DFT results

According to PET-OMat-S (machine-learned potential), Ag2O3 (Pn-3m) has a volume of 13.1 Å³ per atom. In the lab, Ag2O3 (Fdd2) shows a volume of 12.36 Å³/atom (diffraction).
According to PBEsol, TlCu2Se2 (I4/mmm, tetragonal) (under biaxial strain of +2.4% in the (100) plane) has a volume of 20.8 Å³ per atom.
At the r²SCAN level, InNb2C MAX phase (P63/mmc, hexagonal) shows a volume of 15.8 Å³ per atom.
According to r²SCAN, TaNiSi (F-43m) has a volume of 14.9 Å³ per atom.
At the LAK level, rock-salt GeC shows a volume of 10.3 Å³ per atom.
According to PBE+D4, β-InSe (P63/mmc, hexagonal) (0.5 GPa) has a volume of 29.2 Å³ per atom.
According to PBE+D3(BJ), Ga4In4SSe7 (P3m1, trigonal) (2 GPa) has a volume of 24.9 Å³ per atom.
According to PBEsol, Hf3TiO8 (Amm2) has a volume of 10.5 Å³ per atom.
At the r2SCAN+D3(BJ) level, RuBr3 (P63/mcm, hexagonal) (under biaxial strain of -1.2% in the (0001) plane) shows a volume of 25.6 Å³ per atom. When unstrained RuBr3 (P63/mcm) is measured, the volume is 26.69 Å³/atom (293 K, diffraction).
At the PBEsol level, LiCuTi4S8 (F-43m) shows a volume of 17.5 Å³ per atom.
At the PET-OMat-S+D3(BJ) (machine-learned potential) level, FeNaN (P63mc, hexagonal) (under biaxial strain of -1% in the (10-10) plane) shows a volume of 12.4 Å³ per atom.
At the PBE level, Ni5Co3Si8 (Pm, monoclinic) (uniaxial strain ε = +1% along [001]) shows a volume of 12.0 Å³ per atom.